DFT results

Q: What does r2SCAN meta-GGA give for TaNbMo2 (space group Fm-3m, No. 225)?
A: The lowest ω_opt(Γ) (< 0 if imaginary) is 188.5 cm^-1, the λe-ph is 0.273 and the electron mean free path (EMFP) at room temperature is 15.70 nm.

Task: estimate the r2SCAN meta-GGA result for KYS2 (space group R-3m, No. 166) ((0001) plane strained biaxially by +1.5%, remaining dimensions unchanged).
Answer: calculated lowest direct bandgap 3.472 eV

In experiments on ZnSe (F-43m), the volume is 22.55 Å³/atom (diffraction).
Q: What does AM05 give for zinc-blende ZnSe (space group F-43m, No. 216)?
A: The average volume per atom is 23.1 Å3/atom.

Task: estimate the DFT-LDA result for K4CdSb2 (space group R-3m, No. 166).
Answer: K0 15 GPa

Task: estimate the rev-vdW-DF2 result for NaPb (space group P4/mmm, No. 123).
Answer: average DOS within approximately ±0.2 eV of the Fermi level 0.472 states/eV per atom and mean Fermi velocity ⟨vF⟩ 10.04 10⁵ m/s

Task: estimate the DFT (PBEsol) result for TaTiCo6 (space group P-6m2, No. 187) (remark: without LO-TO splitting).
Answer: highest optical phonon frequency at Γ 308 cm^-1

Task: estimate the DFT (PBEsol) result for AlIn2P2As (space group I-4m2).
Answer: calculated energy band gap 0.85 eV

Task: estimate the DFT (PBEsol) result for rock-salt cesium fluoride (under 2 GPa).
Answer: electron effective mass 0.57 mₑ